| Compound | Space group | System | Functional | Remark | Result | experiment |
|---|---|---|---|---|---|---|
| PbGe₃SSe₂Te | - | two-dimensional crystal | DFT (PBE) | - | enthalpy of mixing from the two-dimensional end members Pb₄SSe₂Te and Ge₄SSe₂Te of the same structure type 30.87 meV/atom | - |
| ilmenite-type ZnSnO3 | R-3 | (0001) surface, 14.3 Å film | DFT (PBE) | - | surface energy σ 0.32 J m⁻² | - |
| monoclinic ordered Ge₀.₇Si₀.₃ | Cm, #8 | P-for-Si substitution (site 1 of 3), 1/9 substitution | DFT (PBEsol) | - | lattice parameter along the a axis 6.883 Å; cell length b 3.974 Å; c-axis length 16.30 Å; mean dopant–neighbour distance over the 4 closest atoms 2.424 Å; lattice volume change on a per-atom basis 0.241 % | - |
| anatase HfO₂ | - | (100) facet, 7.9 Å thick | PBE0@PBE | - | electron affinity χ 1.54 eV | HfO2 (phase not stated): electron affinity = 2.5 eV |
| Ga2TeSe | P63mc | neutral Se vacancy, 32-atom cell | r2SCAN+D3(BJ) | - | avg. 1NN radial relaxation around the defect (+ outward, − inward) -0.088 Å; largest displacement magnitude among host-lattice atoms 0.530 Å | - |
| cubic vacancy-ordered double perovskite Rb₂SnI₆ | - | - | PBEsol+D3(BJ) | - | calculated band gap E_g 0.00 eV | - |
| monoclinic PtCu₂ | P2₁/m, #11 | (010) facet, 6.8 Å thick | DFT (PBEsol) | - | work function 4.73 eV | - |
| HfTa₂Ge₂Si₄ | - | slab model of the (001) surface, ≈13-Å-thick layer, indices in the ordered crystal's lattice basis | rSCAN | - | work function 4.33 eV | - |
| monoclinic InSb₃Te₆ | Cm, #8 | two-dimensional crystal, layer count 1 | PBE+D3(BJ) | - | calculated direct band gap 0.727 eV | - |
| tetragonal ordered Cs₀.₅Rb₀.₅Cl | P4/mmm, #123 | Se-for-Cl substitution, 1/16 substitution | MACE-MPA-0 (machine-learned potential) | - | energy of substitution 2.91 eV | - |
| TiS | P63/mmc | (10-10) surface, 11.3 Å film | DFT (PBEsol) | doubtful: it includes the strain energy of another functional's geometry | surface energy σ 1.37 J m⁻² | - |
| rhombohedral CuCrS₂ | R3m, #160 | - | SevenNet-l3i5 (machine-learned potential) | - | volume 16.4 A^3/atom | volume = 16.35 Å³/atom (300 K, diffraction) |
| hexagonal K₂NaSb | P6₃mc, #186 | - | DFT-LDA | - | electron band mass 0.09 mₑ | - |
| rhombohedral HgIn | R3̄m, #166 | neutral O interstitial defect, 32-site supercell | DFT (PBE) | - | D(E) averaged from about 0.4 eV below to about 0.4 eV above E_F 0.399 states/eV per atom | - |
| rhombohedral InGaO₃ | R3c, #161 | - | DFT (PBEsol) | - | formation enthalpy -1.79 eV/atom | - |
| BaNa9 | P-6m2 | (11-20) surface, 3.9 Å film | DFT (PBE) | - | D(E) averaged from about 0.2 eV below to about 0.2 eV above E_F 0.631 states/eV per atom | - |
| monoclinic Sn₃PtSe₄S₄ | C2/m, #12 | - | WC | doubtful: the gap is so narrow that the bands may be inverted | electron band mass 0.48 mₑ | - |
| trigonal MgHg₂S₃ | P3m1, #156 | (112̄0) facet, 4.1 Å thick | PBEsol+D3(BJ) | - | VBM depth below vacuum 5.97 eV | - |
| hcp Pb | P6₃/mmc, #194 | (0001) facet, 17.5 Å thick | LDA (VWN) | doubtful: it includes the strain energy of another functional's geometry | surface energy σ 0.40 J m⁻² | Pb (Fm-3m): mean surface energy = 0.56 J/m² (generally measured just below the melting point) |
| orthorhombic WPdSi | Pnma, #62 | (001) facet, 14.9 Å thick | DFT (PBE) | - | D(E) averaged from about 0.2 eV below to about 0.2 eV above E_F 0.526 states/eV per atom | - |
| monoclinic OsRuAl₄ | C2/m, #12 | (110) facet, 8.8 Å thick | DFT (PBE) | - | work function 4.36 eV | - |
| HfNiSi | F-43m | (110) surface, 6.1 Å film | DFT (PBEsol) | - | work function 4.16 eV | - |
| GaAlN2 | R-3m | C substituting for N, 12.5% C | PBE+D3 | doubtful | net spin magnetic moment per cell 0.175 Bohr magnetons; max. atomic spin moment m_s 0.027 Bohr magnetons | - |
| orthorhombic HfSnO₄ | Cmmm, #65 | (100) facet, 10.1 Å thick | HSE06@PBE | - | calculated band gap E_g 2.83 eV | - |